Simulation summary

1. cinnabar-type HgSe: r2SCAN+rVV10 shear modulus 14 GPa, Young's modulus 36 GPa; vs lab value: HgSe (F-43m): shear modulus 14.8 GPa (isotropic average of measured elastic constants)
2. orthorhombic SrSc₂S₄ [#62]: r2SCAN shear modulus 43 GPa, Young's modulus 109 GPa